Calculated properties

compound	symmetry	case	experiment	theory	result
MoS₂	-	atomically thin sheet, uniaxial strain εyy = +1.5%, y in-plane and ⊥ shortest lattice vector	-	SCAN	electron affinity 4.52 eV
La2TaNbO8	C2	-0.75% biaxial strain in the (100) plane	-	PBEsol	calculated minimum direct band gap 3.873 eV
β-Si₃N₄	-	(0001)-plane biaxial strain: +1.5%, cell clamped out of plane	unstrained Si3N4 (cubic spinel, Fd-3m): band gap 4.8 eV (powder, soft X-ray absorption and emission spectroscopy)	HSE06@PBE	calculated minimum direct band gap 5.956 eV
RbAg₃O₂	P3̄m1, No. 164	-	-	HSE06@PBE	calculated VBM–CBM gap 2.42 eV
RuCo₂Ni₂Si₁₀	I4mm, No. 107	under 12 GPa	-	r2SCAN	N(E) within ~0.4 eV of EF 0.240 states/eV per atom
Cs₂Pb₂Cl₃IBr₂	Pmm2, No. 25	(001)-plane biaxial strain: +2%, cell clamped out of plane	-	PBE	electron effective mass m* 0.23 m0
Cu₂TaN₂Br	P6̄m2, No. 187	-	-	PBE	N(E) within ~0.2 eV of EF 0.723 states/eV per atom
Ga5AlP3As3	Pm	-	-	PBEsol+D3(BJ)	calculated minimum direct band gap 0.942 eV